Calculated properties

| compound | space group | system | theory | result | expt. |
|---|---|---|---|---|---|
| GaPOS3 | P1 | - | vdW-DF | volume per atom 22.2 Å³ per atom | - |
| MgScPtAu | F-43m | - | DFT-LDA | ΔHf -0.92 eV/atom | - |
| CdBi2Te2Se2 | C2 | - | DFT (PBEsol) | G_Hill 14.79 GPa; Young's modulus (Voigt–Reuss–Hill average) 39.19 GPa; polycrystalline Poisson's ratio ν (Hill average) 0.325; longitudinal sound speed in the polycrystalline material 2.772 km/s; transverse acoustic velocity vT in polycrystalline form 1.410 km/s | - |
| LaPtSb | P3m1 | - | DFT (r2SCAN) | ab-plane ρ × λ 39.17 10⁻¹⁶ Ω m²; ρλ along the c-axis 28.11 10⁻¹⁶ Ω m² | - |
| Ga3AlP2Sb2 | Cmm2 | +3% uniaxial strain along [001] | DFT (r2SCAN) | calculated VBM–CBM gap 0.50 eV | - |
| Ti3Cu4 | I4/mmm | - | MS-B86bl | magnetization M 0.06 Bohr magnetons per atom | - |
| AgIn5S8 | P-42m | - | DFT (r2SCAN) | calculated VBM–CBM gap 1.06 eV | AgIn5S8 (alloy, Fd-3m): band gap 1.9 eV (20 K, optical absorption edge) |
| ZrRh2Cu | P4/mmm | - | vdW-DF-cx | volume per atom 14.6 Å³ per atom | - |